First-principles data

| Crystal | Space group | System | Theory | Remark | Volume per atom [Å³/atom] | measured |
|---|---|---|---|---|---|---|
| hafnium orthosilicate (HfSiO4) | F-43m, #216 | uniaxially strained by -2.4% along [110] | MACE-MPA-0 (machine-learned potential) | - | 23.3 | unstrained HfSiO4 (I41/amd): volume = 10.73 Å³/atom (diffraction) |
| NbRe | Cmmm, #65 | - | MACE-MPA-0 (machine-learned potential) | - | 16.3 | - |
| C13H10N4S5 | C2, #5 | P = 1 GPa | r2SCAN+D3(BJ) | - | 11.4 | - |
| Ta4Mo3 | P6/mmm, #191 | - | GGA-PBEsol | - | 17.1 | - |
| InGa6Sb7 | R3, #146 | - | HSE06 hybrid DFT | - | 29.7 | - |
| GePb8C3 | P3m1 | +0.5% biaxial strain in the (0001) plane | r2SCAN+rVV10 | - | 26.3 | - |
| Sr2Cu3GaSn4 | P-4m2, #115 | - | r2SCAN meta-GGA | - | 22.7 | - |
| PtIn2GeO6 | R3, #146 | - | r2SCAN meta-GGA | - | 11.9 | - |
| RbK5As2 | P3m1, #156 | - | r2SCAN0 | - | 37.6 | - |
| MnPt2Se6 | C2/m, #12 | AFM, alternating (010) planes | rev-vdW-DF2 | - | 22.0 | - |
| Cu5Hg2Al | I4/mmm, #139 | - | DFT-LDA | - | 13.5 | - |
| Fe2MnPd | Fm-3m, #225 | P = 15 GPa | SevenNet-l3i5 (machine-learned potential) | - | 11.8 | - |
| NbCo6Al5 | Cmmm, #65 | - | r2SCAN meta-GGA | doubtful | 12.0 | - |
| strontium peroxide (SrO2) | Pnma, #62 | +1.5% biaxial strain parallel to (010) | PET-OMat-S (machine-learned potential) | - | 18.2 | unstrained SrO2 (I4/mmm): volume = 13.76 Å³/atom (diffraction) |
| C6H11NO2 | P-1, #2 | - | rVV10 | doubtful: the cell isn't fully relaxed | 7.6 | volume = 8.07 Å³/atom (293 K, diffraction) |
| CoRh4Ni2Cu | P4mm, #99 | - | HSE06 hybrid DFT | doubtful | 12.9 | - |
| Co2ZrSi2 | I4/mmm, #139 | - | MACE-MPA-0 (machine-learned potential) | - | 13.6 | - |
| ZrPtGe2 | P4/nmm, #129 | P = 4 GPa | GGA-PBEsol | - | 16.5 | - |
| stannite-type Cu2HgGeS4 | - | +1% biaxial strain parallel to (100) | r2SCAN meta-GGA | - | 20.0 | unstrained Cu2HgGeS4 (I-42m): volume = 19.84 Å³/atom (diffraction) |
| nickel monosilicide (NiSi) | Pmmn, #59 | - | optPBE-vdW | - | 11.9 | NiSi (Pnma): volume = 12.15 Å³/atom (diffraction) |
| CdHg3MgTe5 | R3m, #160 | P = 1.5 GPa | HSE06 hybrid DFT | - | 33.8 | - |
| CaPb2Te3 | Immm | - | GGA-PBEsol | - | 32.8 | - |
| MgY2Se4 | Ama2 | - | GGA-PBEsol | doubtful | 31.8 | - |
| Ta2Co | I4/mcm, #140 | uniaxially strained by +0.8% along [001] | r2SCAN meta-GGA | - | 15.4 | unstrained Ta2Co (I4/mcm): volume = 15.49 Å³/atom (diffraction) |